Calculated properties

Task: estimate the PET-OMat-S (machine-learned potential) result for orthorhombic Mg3Y2Co2 (Cmmm, no. 65).
Answer: volume 21.7 Å³/atom

Q: What does HSE06 give for Ir4BiAs3S4 (R3)?
A: The volume is 17.0 Å³/atom.

Task: estimate the PBEsol result for orthorhombic Au3Sb (Pmmn, no. 59).
Answer: volume 19.3 Å³/atom

Q: What does MACE-MPA-0 (machine-learned potential) give for rhombohedral LaNiO3?
A: The volume is 11.9 Å³/atom.
As measured, it has a volume of 11.25 Å³/atom (diffraction).

Task: estimate the MACE-MPA-0 (machine-learned potential) result for tetragonal Pd2Ni (I4/mmm, no. 139).
Answer: volume 14.0 Å³/atom

Q: What does PBEsol give for trigonal Ga6P5As (P31m, no. 157)?
A: The volume is 20.5 Å³/atom.

Q: What does PBEsol give for monoclinic Mg3La4Co2 (P2/m, no. 10)?
A: The volume is 25.8 Å³/atom.

Q: What does PBEsol give for Pt8AgPd3Ge4 (Cm)?
A: The volume is 15.0 Å³/atom.

Task: estimate the PBEsol result for orthorhombic Mn5Fe (Cmmm, no. 65) (remark: doubtful).
Answer: volume 10.6 Å³/atom

Q: What does r2SCAN give for cubic SrGa2O4 (Fd-3m, no. 227)?
A: The volume is 12.6 Å³/atom.
In experiments on SrGa2O4 (P21/c), the volume is 14.42 Å³/atom (diffraction).

Task: estimate the r2SCAN result for monoclinic Pt6Ag5 (C2/m, no. 12).
Answer: volume 16.0 Å³/atom

Task: estimate the PBEsol result for orthorhombic Pd3S (Cmcm, no. 63).
Answer: volume 15.2 Å³/atom

Task: estimate the r2SCAN result for tetragonal ordered Mg0.25Cd0.25Hg0.5Te0.125Se0.875 (I4mm, no. 107).
Answer: volume 23.6 Å³/atom

Q: What does r2SCAN+SOC give for CaAu2GaAl (P4/nmm)?
A: The volume is 20.0 Å³/atom.

Task: estimate the SCC-DFTB+LJ (tight binding) result for C (Fd-3m).
Answer: volume 5.7 Å³/atom
In the lab, it shows a volume of 5.67 Å³/atom (diffraction).

Task: estimate the PBEsol result for AgInSeTe (R3m).
Answer: volume 30.4 Å³/atom

Q: What does HSE06+D3 give for ScBi2SbSe6 (Cm)?
A: The volume is 27.6 Å³/atom.

Task: estimate the r2SCAN result for orthorhombic Ti4Ru3Cu (Fmmm, no. 69).
Answer: volume 14.4 Å³/atom

Q: What does SevenNet-l3i5 (machine-learned potential) give for orthorhombic Ge3Sn2Pb3 (Fmm2, no. 42)?
A: The volume is 34.3 Å³/atom.

Q: What does PET-OMat-S (machine-learned potential) give for tetragonal BeAg2SnS4 (I-42m, no. 121)?
A: The volume is 21.5 Å³/atom.

Task: estimate the HSE06 result for tetragonal Sc2MoO6 (I-42m, no. 121).
Answer: volume 12.2 Å³/atom

Task: estimate the PET-OMAD-S (machine-learned potential) result for monoclinic YScTa2Ir4Sb2P2 (Pm, no. 6).
Answer: volume 19.2 Å³/atom

Task: estimate the r2SCAN result for tetragonal WAlO4 (I41/a, no. 88).
Answer: volume 10.1 Å³/atom
In the lab, WAlO4 (C2/m) shows a volume of 9.78 Å³/atom (diffraction).

Q: What does r2SCAN give for HfSb2 (I4/mcm)?
A: The volume is 23.9 Å³/atom.
In experiments on HfSb2 (Pnnm), the volume is 24.00 Å³/atom (diffraction).

Task: estimate the r2SCAN result for hexagonal Hf6NiSe2 (P-62m, no. 189).
Answer: volume 18.7 Å³/atom

Q: What does PBEsol give for trigonal Na2LiCoH6 (P-3m1, no. 164)?
A: The volume is 10.4 Å³/atom.

Task: estimate the PBEsol result for tetragonal TlHBr2 (I4/mcm, no. 140).
Answer: volume 26.7 Å³/atom

Q: What does MACE-MPA-0 (machine-learned potential) give for orthorhombic V3RhPt4 (Amm2, no. 38)?
A: The volume is 14.4 Å³/atom.

Q: What does PBEsol give for orthorhombic La3Ag2NiGa2Sn (Amm2, no. 38)?
A: The volume is 22.3 Å³/atom.

Q: What does r2SCAN give for orthorhombic ScNi4Pt (Cmmm, no. 65)?
A: The volume is 13.4 Å³/atom.

Q: What does PBEsol give for monoclinic Co2Cu4Al (Cm, no. 8)?
A: The volume is 11.5 Å³/atom.

Q: What does r2SCAN+D3(BJ)-ATM give for monoclinic In2Ga3N3As2 (Cm, no. 8)?
A: The volume is 16.7 Å³/atom.